Task: estimate the r2SCAN result for trigonal In3Ni2 in P-3m1, No. 164.
Answer: volume 17.6 Å³/atom
When it is measured, the volume is 17.65 Å³/atom (diffraction).

Q: What does PET-MAD-S 1.6+D3(BJ) (machine-learned potential) give for trigonal ZnHgSSe in P3m1, No. 156 ((0001) biaxial strain, ε = +3%)?
A: The volume is 24.8 Å³/atom.

Task: estimate the WC result for monoclinic SnPb2Ba3S6 in C2, No. 5.
Answer: volume 28.8 Å³/atom

Task: estimate the r2SCAN result for monoclinic WTa3 in P2/m, No. 10.
Answer: volume 17.4 Å³/atom

Task: estimate the SevenNet-l3i5 (machine-learned potential) result for rhombohedral IrCr3Zr2 in R-3m, No. 166.
Answer: volume 15.7 Å³/atom

Task: estimate the HISS result for Ta2NbCN2 in Cm.
Answer: volume 10.8 Å³/atom

Q: What does r2SCAN give for tetragonal InIr2Zr in I4/mmm, No. 139?
A: The volume is 17.1 Å³/atom.

Task: estimate the r2SCAN result for Co3ZnAl2 in P4/mmm.
Answer: volume 11.3 Å³/atom

Q: What does WC give for triclinic Cd2Zn2SeS3 in P1, No. 1?
A: The volume is 21.8 Å³/atom.

Q: What does r2SCAN give for cubic ZrNa2Br6 in Fm-3m, No. 225?
A: The volume is 32.3 Å³/atom.

Task: estimate the BLYP result for Cu4TiTe2S2 in Fmm2.
Answer: volume 22.8 Å³/atom

Q: What does vdW-DF-cx give for orthorhombic N in Cmcm, No. 63 (uniaxial strain ε = +3% along [010])?
A: The volume is 18.1 Å³/atom.